DFT results

| formula | space group | case | functional | remark | result | measured |
|---|---|---|---|---|---|---|
| trigonal GaGe2BiSe5 | P3m1 | keeping the ScGe2BiSe5 lattice | rev-vdW-DF2 | - | mean distance to the closest neighbouring atom 2.689 Å; mean bond length between the Ga site and its 6 nearest neighbours 2.705 Å | - |
| monoclinic Ge3SiO8 | P2/m | - | SevenNet-l3i5 (machine-learned potential) | - | average volume per atom 9.3 Å³/atom | - |
| MgHgTe2 | P4/mmm | - | r²SCAN+D3(BJ) | - | density of states within about 0.4 eV of the Fermi energy 0.317 states/eV per atom | - |
| orthorhombic magnesium dititanate | Cmc21 | - | rigid-ion Morse (force field) | doubtful: it relaxed to a cell whose proportions differ from the given one's by over 8% | average volume per atom 11.9 Å³/atom | MgTi2O5 (Cmcm): volume = 11.37 Å³/atom (diffraction) |
| cubic YNi3 | Pm-3m | - | PET-OMat-S (machine-learned potential) | - | formation enthalpy -0.23 eV atom⁻¹ | - |
| trigonal elemental selenium | - | - | MACE-MPA-0 (machine-learned potential) | - | average volume per atom 32.1 Å³/atom | volume = 27.26 Å³/atom (diffraction) |
| RhCu3 | Cmmm | +1.5% biaxial strain in the (001) plane, other dimensions held | DFT (PBEsol) | - | density of states within about 0.2 eV of the Fermi energy 0.745 states/eV per atom; Fermi-surface average of v_F 3.785 10⁵ m/s; strain energy per atom 6.290 meV/atom; half-trace of the in-plane stress tensor (compression negative) 5.841 GPa | - |
| rhombohedral PdNi | R-3m | -1.5% uniaxial strain parallel to [11-20] | DFT (PBE) | - | density of states within about 0.2 eV of the Fermi energy 1.627 states/eV per atom; Fermi-surface average of v_F 2.805 10⁵ m/s; DOS spin polarization near E_F -77.28 %; maximum site-projected spin moment 0.800 Bohr magnetons; strain energy per atom 1.944 meV/atom; σ (uniaxial, tension positive) -3.122 GPa | - |
| orthorhombic rubidium hydroxide | Cmcm | - | DFT (r2SCAN) | - | lowest zone-centre optic mode frequency (negative when imaginary) -333.8 1/cm | - |
| beta-lithium aluminide | Fd-3m | - | DFT (PBEsol) | - | average volume per atom 15.7 Å³/atom | - |
| orthorhombic hafnium zirconate | Pmmn | at p = 4.5 GPa | DFT (PBE) | doubtful | orientationally averaged effective hole mass (harmonic average) 1.138 m0 | - |
| TaNbW2 | Pmmm | - | PET-MAD-S 1.6 (machine-learned potential) | - | K_0 183 GPa | - |
| orthorhombic Sc2YN3 | Immm | - | DFT (LDA) | - | formation enthalpy -2.44 eV atom⁻¹ | - |
| Ti2S3Se | - | sheet | WC | - | density of states within about 0.2 eV of the Fermi energy 0.220 states/eV per atom | - |
| orthorhombic Mg2Zn3O5 | Imm2 | - | DFT (r2SCAN) | - | formation enthalpy -2.11 eV atom⁻¹ | - |
| orthorhombic CdZnH2F2 | Cmmm | - | DFT (PBEsol) | - | formation enthalpy -0.91 eV atom⁻¹ | - |